{"formula": "hexagonal Ge1 Ni4 Sn1", "sg": "No. 187", "xc": "SevenNet-l3i5 (machine-learned potential)", "Hill-averaged shear modulus GH [GPa]": 14.57, "E_VRH [GPa]": 42.40, "elastic modulus C11 [GPa]": 197.9, "elastic modulus C12 [GPa]": 191.0, "elastic modulus C13 [GPa]": 94.45, "elastic modulus C33 [GPa]": 264.8}
{"formula": "zinc blende ZnO", "case": "(110) plane strained biaxially by -4.5%", "xc": "DFT-LDA", "mean atomic volume [A^3/atom]": 11, "lab value": "unstrained ZnO (P63mc): volume = 11.90 Å³/atom (298 K, diffraction)"}